| compound | symmetry | system | theory | remark | result | observed |
|---|---|---|---|---|---|---|
| NiFe2B | I-4, #82 | uniaxial strain ε = +1% along [001] | r2SCAN+rVV10 | - | density of states within about 0.4 eV of the Fermi energy 0.640 states/eV per atom; spin polarisation in the vicinity of the Fermi level -50.59 %; highest spin magnetic moment among all atomic sites 2.758 Bohr magnetons | - |
| Au4BaSe3 | Cmcm, #63 | - | PBEsol | - | density of states within about 0.4 eV of the Fermi energy 0.236 states/eV per atom | - |
| Au2LiF4 | Fd-3m, #227 | - | PBEsol | - | density of states within about 0.4 eV of the Fermi energy 1.349 states/eV per atom | - |
| SnCd6S3Se4 | Cm, #8 | - | r²SCAN | - | density of states within about 0.4 eV of the Fermi energy 0.054 states/eV per atom | - |
| Pt6CuMn | I4/mmm, #139 | - | PBEsol | - | density of states within about 0.4 eV of the Fermi energy 0.948 states/eV per atom; highest spin magnetic moment among all atomic sites 3.683 Bohr magnetons | - |
| GaZn2Au8 | C2/m, #12 | - | r2SCAN+SOC | - | density of states within about 0.4 eV of the Fermi energy 0.275 states/eV per atom | - |
| W3VSe5Te3 | P3m1, #156 | - | PBEsol | - | density of states within about 0.4 eV of the Fermi energy 0.547 states/eV per atom; spin polarisation in the vicinity of the Fermi level 10.47 %; highest spin magnetic moment among all atomic sites 1.188 Bohr magnetons | - |
| Ni5Si | Cmmm, #65 | in the ferromagnetic phase | LDA (VWN) | - | density of states within about 0.4 eV of the Fermi energy 1.219 states/eV per atom; highest spin magnetic moment among all atomic sites 0.000 Bohr magnetons | - |
| Pd3TaTeSe7 | Pm | -1.2% uniaxial strain along [001] | mBEEF | - | density of states within about 0.4 eV of the Fermi energy 0.391 states/eV per atom | - |
| NbCrTi4Si2C8 | Pm | - | r2SCAN+rVV10 | - | density of states within about 0.4 eV of the Fermi energy 0.211 states/eV per atom; spin polarisation in the vicinity of the Fermi level 28.61 %; highest spin magnetic moment among all atomic sites 1.928 Bohr magnetons | - |
| NbMo3Se7Te | P3m1 | -2% biaxial strain in the (0001) plane | HSE06+D3(BJ) | - | density of states within about 0.4 eV of the Fermi energy 0.242 states/eV per atom | - |
| Ir4Co4RhTa3 | P2/m, #10 | - | r2SCAN+rVV10 | doubtful: the cells may be in different spin or electronic states, so their differences needn't come from the stated change | density of states within about 0.4 eV of the Fermi energy 0.609 states/eV per atom | - |
| GaCo3Mn2S8 | R-3m, #166 | - | LDA | not the ground state | density of states within about 0.4 eV of the Fermi energy 0.465 states/eV per atom; spin polarisation in the vicinity of the Fermi level -4.75 %; highest spin magnetic moment among all atomic sites 4.076 Bohr magnetons | - |
| Al2Ti4CN | P-31m, #162 | at 15 GPa | PBEsol | - | density of states within about 0.4 eV of the Fermi energy 0.399 states/eV per atom | - |
| Y6As2SbBi3 | C2/m, #12 | uniaxial strain ε = -1.5% along [100] | AM05 | - | density of states within about 0.4 eV of the Fermi energy 0.176 states/eV per atom | - |
| Si9C7 | R3m | at 1 GPa | rev-vdW-DF2 | doubtful | density of states within about 0.4 eV of the Fermi energy 0.227 states/eV per atom | - |
| Ge5C | Fmmm | on the lattice of Si5C | r²SCAN | - | density of states within about 0.4 eV of the Fermi energy 0.152 states/eV per atom | - |
| TaW3S6Te2 | Imm2, #44 | - | r2SCAN-L | - | density of states within about 0.4 eV of the Fermi energy 0.320 states/eV per atom | - |
| Sn3VSe8 | P-3m1, #164 | - | r2SCAN+SOC | - | density of states within about 0.4 eV of the Fermi energy 0.289 states/eV per atom; highest spin magnetic moment among all atomic sites 1.717 Bohr magnetons; maximum absolute local orbital moment 0.046 Bohr magnetons | - |
| SnIn3Ag12 | P4/mmm, #123 | - | HSEsol | - | density of states within about 0.4 eV of the Fermi energy 0.249 states/eV per atom | - |
| MoAs | Cmcm | on the lattice of NbAs | r2SCAN+SOC | - | density of states within about 0.4 eV of the Fermi energy 0.746 states/eV per atom | - |
| Cr4Ge2CN | P-3m1 | no spin | r2SCAN+rVV10 | - | density of states within about 0.4 eV of the Fermi energy 0.972 states/eV per atom | - |
| Cd3SnSe4 | Pmmm, #47 | - | PBEsol | - | density of states within about 0.4 eV of the Fermi energy 0.151 states/eV per atom; energy per atom referenced to the I4/mmm atomic arrangement -1.861 meV atom⁻¹ | - |
| Ga3Np | P4/mmm, #123 | - | BEEF-vdW | not the ground state | density of states within about 0.4 eV of the Fermi energy 1.532 states/eV per atom; highest spin magnetic moment among all atomic sites 3.743 Bohr magnetons | Ga3Np (Pm-3m): ordered moment 1.56 μB (polycrystal, for Np, 237Np Mössbauer hyperfine field) |